PBE+D2 run on Al3Ga5N3Sb3As2 (P3m1) (remark: doubtful: it includes the strain energy of another functional's geometry) finished: formation enthalpy = -0.1 eV per atom
MACE-MPA-0 (machine-learned potential) run on PdAg2O2(010) slab (Immm), 9.1-Å-thick slab finished: E_surf = 0.7 J m⁻²
AM05 run on Cu3TeS3Cl (R3m) finished: formation enthalpy = -0.2 eV per atom
PET-MAD-S 1.6+D3(BJ) (machine-learned potential) run on ZrHfGa2P4F2 (Imm2) finished: highest zone-center phonon frequency of the computed cell = 433.1 1/cm
PET-OMat-S (machine-learned potential) run on MoSi2C3 (P3m1), neutral V_C (site 2 of 6), 48-atom simulation cell, with respect to the elemental phases finished: defect formation enthalpy ΔHf = 3.2 eV
DFT (PBEsol) run on NaCl-type SrS(110) slab, 8.5-Å-thick slab finished: calculated direct band gap = 2.304 eV [measured: bulk SrS (NaCl structure, Fm-3m): smallest direct gap = 4.83 eV (2 K, at X)]
DFT (PBEsol) run on Cu2TlTe2 (I4/mmm) finished: lattice constant a = 3.915 Å, lattice constant c = 15.33 Å, D_calc = 8.292 g/cc, avg. NN distance rNN = 2.776 Å, shortest nearest-neighbor distance = 2.598 Å [measured: c = 15.21 Å (single crystal, single-crystal X-ray diffraction)]
DFT (PBEsol) run on monoclinic NbLaO4, neutral V_O, cell size N_atoms = 24 finished: calculated largest gap near EF = 2.792 eV, calculated energy separation between the highest filled and lowest empty states = 1.093 eV [measured: undoped NbLaO4 (monoclinic fergusonite, C2/c): band gap = 4.35 eV (powder, UV-vis diffuse reflectance)]
DFT (PBE) run on epsilon-Ti2N(001) slab (P42/mnm), 7.6-Å-thick slab finished: E_surf = 2.7 J m⁻²
PBEsol+D3 run on ZnGeBr6 (R3), 2D form, 2-layer-thick film finished: ionization potential = 6.8 eV
rev-vdW-DF2 run on GeSb2Se2Te2 (R3m) finished: lattice constant a = 4.165 Å, lattice constant c = 39.90 Å, D_calc = 6.061 g/cc, avg. NN distance rNN = 2.879 Å, average interlayer distance d = 13.30 Å
DFT (PBEsol) run on rutile MgF2 (P42/mnm) finished: lattice constant a = 4.639 Å, lattice constant c = 3.062 Å, D_calc = 3.140 g/cc, avg. NN distance rNN = 1.990 Å, shortest nearest-neighbor distance = 1.990 Å [measured: a = 4.621, c = 3.05 Å (sellaite, rutile type, 291 K, X-ray diffraction), density = 3.18 g/cm³ (Irtran-1)]